Simulation summary

[DFT (PBEsol)] Rb2FeSe2O6 in R-3m: average volume per atom = 15.7 Å^3/atom
[r2SCAN meta-GGA] cadmium molybdenum nitride (CdMoN₂) in No. 186, [0001] axis strained uniaxially by -0.5%: average transverse strain = 0.072 %
[HSE06+D3(BJ)] Nb₂Re₂S₅Te₃ in No. 156, biaxially strained by -1% in the (0001) plane: mean density of states in a window of roughly ±0.4 eV centred on E_F = 0.524 states/eV per atom
[DFT (PBEsol)] LiScHf2O6 in R3: compression modulus = 148 GPa
[r2SCAN meta-GGA] intermetallic CrIr₇ in No. 225, biaxially strained by -1.5% in the (111) plane: magnetization M = 0.25 μB/atom
[EAM (force field)] L12 Ni₃Fe in No. 221, biaxially strained by +3% in the (111) plane: average volume per atom = 10.8 Å^3/atom [observed: unstrained Ni3Fe (Pm-3m): volume 11.14 Å³/atom (diffraction)]
[SevenNet-0 (machine-learned potential)] intermetallic V₄Ir₄Zn₃Cu in No. 107: compression modulus = 196 GPa
[DFT-LDA] β-MoGe₂: average volume per atom = 14.5 Å^3/atom [observed: MoGe2 (Pnma): volume 15.65 Å³/atom (diffraction)]
[DFT (PBEsol)] L12 Pd₃Sn, biaxially strained by -3% in the (111) plane: strain energy per atom = 31.51 meV per atom, average in-plane stress (σ_xx + σ_yy)/2 (tensile > 0) = -11.47 GPa
[DFT-LDA] YHCl₂ in No. 194: hole conductivity effective mass (directional harmonic mean) = 1.639 m_0
[DFT (PBEsol)] intermetallic Ir₇Fe₂ in No. 162 (remark: not the ground state): magnetization M = 0.45 μB/atom
[rVV10] PSnF₇ in No. 2 (remark: doubtful): hole conductivity effective mass (directional harmonic mean) = 4.045 m_0
[r2SCAN meta-GGA] Pb3Hg5Se8 in P3m1: formation enthalpy = -0.31 eV atom⁻¹
[WC] Hf8Cr in I4/mmm: mean density of states in a window of roughly ±0.2 eV centred on E_F = 1.533 states/eV per atom
[PBEsol+SOC] BaSrMnO4 in I4mm: largest local magnetic moment (spin contribution) = 2.557 μ_B, largest absolute orbital contribution to an atom's magnetic moment = 0.024 μ_B
[DFT (PBEsol)] Ga₅P₂AsSb₂ in No. 119, biaxially strained by -2% in the (001) plane (remark: doubtful: the gap is so narrow that the bands may be inverted): hole conductivity effective mass (directional harmonic mean) = 0.080 m_0
[DFT-LDA] magnesium hafnium nitride (MgHfN₂) in No. 156, -1.5% (11-20) biaxial strain, out-of-plane dimension fixed: calculated bandgap = 2.31 eV
[RPA@r2SCAN] niobium nickel silicide (Nb₂Ni₃Si₄) in No. 164: formation enthalpy = -0.18 eV atom⁻¹
[DFT-LDA] BaMg₂Si₂O₇ in No. 15: calculated bandgap = 4.61 eV
[revTPSS] SnSi₃Se₈ in No. 5 (remark: doubtful: it includes the strain energy of another functional's geometry): formation enthalpy = -0.43 eV atom⁻¹
[DFT (PBEsol)] Rb₃BiAs₆Se₁₂ in No. 147, constrained to the K₃BiAs₆Se₁₂ lattice: calculated bandgap = 1.38 eV
[PBEsol+D3(BJ)] rubidium silver arsenide (Rb₅AgAs₂) in No. 166: electron effective mass = 0.19 m_0
[PET-OMat-S (machine-learned potential)] intermetallic Ni₅Ag₃ in No. 69: average volume per atom = 13.3 Å^3/atom
[PET-OMat-S (machine-learned potential)] intermetallic Ni₂CoCuIn₈ in No. 89, constrained to the Ni₂AgCuIn₈ lattice: elastic constant C44 = 10.48 GPa, Hill-averaged Poisson ratio = 0.361, polycrystalline longitudinal elastic wave velocity v_l = 2.622 km s⁻¹, transverse elastic wave velocity in the polycrystal = 1.223 km s⁻¹, Debye characteristic temperature from elastic data = 150.4 K